Simulation summary

## Ge2SrTe3 (P-3m1)
rev-vdW-DF2 results
reciprocal of the direction-averaged inverse hole effective mass: 0.202 m_e
arithmetic mean of the Voigt and Reuss shear moduli: 30.28 GPa
Young's modulus (Voigt–Reuss–Hill average): 74.05 GPa
C11: 80.69 GPa
C12: 17.16 GPa

## CuHf4Pt (P4/mmm)
DFT-PBEsol results
DOS within ~0.2 eV of E_F: 0.584 states/eV per atom
arithmetic mean of the Voigt and Reuss shear moduli: 58.21 GPa
Young's modulus (Voigt–Reuss–Hill average): 154.1 GPa
C11: 227.9 GPa
C12: 89.90 GPa
C13: 126.2 GPa

## Cd4MgS5 (I-4m2)
DFT (LDA) results
reciprocal of the direction-averaged inverse hole effective mass: 0.354 m_e

## P-AlCTi3
DFT-r2SCAN results
ν (Hill average): 0.230
polycrystalline P-wave velocity: 8.522 km/s
shear sound speed (polycrystalline): 5.045 km/s
Θ_D (elastic): 682.1 K
measured: Poisson's ratio = 0.25 (powder)

## InGaAl2P4 (Amm2), +1% biaxial strain in the (001) plane
DFT-r2SCAN results
longest Al bond length in the first coordination shell: 2.421 angstrom
ε_⊥ (normal to the (001) plane): -0.996 %

## ilmenite O3SnTi
DD-r²SCANH results
calculated VBM–CBM gap: 2.44 eV
measured: band gap = 1.82 eV (powder, diffuse reflectance)

## AgAuLaSi2 (F222)
PET-OMat-S (machine-learned potential) results
maximum zone-centre phonon frequency ω_max of the modelled cell: 407.1 1/cm
alloy formation enthalpy from the I4/mmm parent compounds LaAg2Si2 and LaAu2Si2: -12.39 meV/atom

## hexagonal GeMn3 (P63/mmc), biaxially strained by +0.8% in the (0001) plane
DFT-PBEsol results
volume per atom: 11.6 Å^3/atom

## O6SSb2 (C2/c), biaxially strained by -1.5% in the (010) plane
PBEsol+D3(BJ) results
calculated VBM–CBM gap: 2.98 eV

## Se2TeZn3 (P3m1)
DFT-PBEsol results
remark: without LO-TO splitting
ω_max(Γ): 228 1/cm

## AsFe5Si (P4/mmm), -3% biaxial (001) strain at constant perpendicular cell length
PBEsol+DMFT results
maximum long-time d-shell magnetic moment in the paramagnetic phase: 1.657 Bohr magnetons
instantaneous d-shell moment (maximum over sites): 2.197 Bohr magnetons

## CuYZr2 (P4mm)
DFT-HSE06 results
remark: without LO-TO splitting
ω_max(Γ): 198 1/cm

## half-Heusler AsHfIr
r²SCAN+D3(BJ) results
volume per atom: 18.7 Å^3/atom

## CoMnP4 (P2/m)
DFT-PBEsol results
volume per atom: 12.5 Å^3/atom

## CuIr2Y3 (P4/mmm)
DFT-PBEsol results
enthalpy of formation: -0.59 eV per atom

## Ba3CaClSbTe2 (Immm)
DFT-PBEsol results
remark: doubtful: the cell and its end members may not have kept one structure
alloy formation enthalpy from the I4/mmm parent compounds Ba4SbTe2Cl and Ca4SbTe2Cl: 36.46 meV/atom